With r2SCAN, we obtain for Cr2VO5 in P-1 a mass density of 4.90 g/cm^3, a decomposition energy (negative if stable) of 17 meV atom⁻¹ and an E_coh per atom of 5.73 eV per atom.
With r2SCAN+rVV10, we obtain for Y2O2Te in P-3m1 a heat of formation of -3.21 eV per atom.
Calculations on Sc2Te3 in R-3c with the learned potential PET-MAD, at its own relaxed structure and not DFT's yield a MLIP-relaxed volume of 30.67 A^3/atom, a formation energy ΔEf with structures relaxed and evaluated by a machine-learned interatomic potential of -1.430 eV per atom and a machine-learned force field energy above the hull of competing phases at MLFF-optimised geometries of 31 meV atom⁻¹. Measurements on Sc2Te3 (Fddd) find a volume of 29.41 Å³/atom (298 K, diffraction).
Calculations on Ca5Fe6O14 in Cmc21 with r2SCAN yield a heat of formation of -2.31 eV per atom.
Calculations on a (310)-oriented surface of VMo in Pm-3m with r2SCAN yield a work function Φ of 3.86 eV.
With r2SCAN, we obtain for ZrTa5C2 in P2_1/m a heat of formation of -0.49 eV per atom.
Calculations on ScMnInBi3 in P3m1 with r2SCAN+rVV10 yield a heat of formation of -0.28 eV per atom.
With r2SCAN, we obtain for a (01-11)-oriented surface of Cu3ScTi3O9 in P3 a surface energy σ of 0.98 J m⁻².
With r2SCAN+rVV10, we obtain for Sc6Zr2S9 in P-31m a mass density of 3.95 g/cm^3, a decomposition energy (negative if stable) of 55 meV atom⁻¹, an E_coh per atom of 5.92 eV per atom and a total density of states (TDOS) at EF of 0.41 per eV per atom.
Calculations on NiCoO3 in R3 with r2SCAN+U yield a shear modulus of elasticity of 133 GPa and a Young's modulus (Y) of 333 GPa.
With r2SCAN, we obtain for Nb8Fe15Ru in R-3m a volume per atom of 13.8 A^3/atom.
Calculations on LiHgO in I4/mmm with r2SCAN yield a magnetization M of 0.00 Bohr magnetons per atom.